Simulation summary

BaCaNi (P21/m), -2% uniaxial strain along [100] by SevenNet-0 (machine-learned potential) (remark: doubtful: it relaxed to a cell whose proportions differ from the given one's by over 8%) → volume 34.2 Å³ per atom
Se (C2/m), at 2 GPa by HSE06+D3(BJ) → volume 24.3 Å³ per atom [lab value: Se (P21/c) at ambient pressure: volume = 29.81 Å³/atom (299 K, diffraction)]
rhombohedral Cu<sub>4</sub>SiP (R-3m) by HSE06 → calculated band gap 0.00 eV
Sn4SSeTe2 (R3m), at 3 GPa by r2SCAN → volume 27.4 Å³ per atom
orthorhombic HgZn<sub>3</sub>Se<sub>4</sub> (Amm2) by HISS+SOC → volume 24.1 Å³ per atom
tetragonal AlInO<sub>2</sub> (I4mm), uniaxially strained by +2% along [110], zero transverse strain by MACE-MPA-0 (machine-learned potential) → energy relative to the unstrained cell 4.456 meV/atom, uniaxial stress, positive in tension 4.494 GPa
tetragonal NbMoRu (P4/nmm) by SevenNet-l3i5 (machine-learned potential) → bulk modulus 220 GPa
Ir2MgGa (Fm-3m) by r2SCAN → density 14.14 g/cm³, mean distance to the nearest neighbour 2.633 Å, lattice constant a 6.081 Å, mean distance from the Mg site to its 8 nearest neighbours 2.633 Å
CsMgSb (P4/nmm) by LDA → hole mass (harmonic mean over directions) 0.471 m_e
rhombohedral PbGe<sub>3</sub>O<sub>8</sub> (R-3) by HSE06 → volume 9.5 Å³ per atom
orthorhombic Ag<sub>10</sub>PtAu (Fmmm), (100)-plane biaxial strain: -1.5% by HSE06 → density of states within about 0.4 eV of the Fermi level 0.226 states/eV per atom, energy relative to the unstrained cell 3.313 meV/atom, mean in-plane stress, positive in tension -2.149 GPa
trigonal ZrPd<sub>2</sub>O<sub>6</sub> (P-31m), uniaxially strained by +1% along [1-100], zero transverse strain by r2SCAN (remark: without LO-TO splitting) → highest zone-center phonon frequency 716 cm⁻¹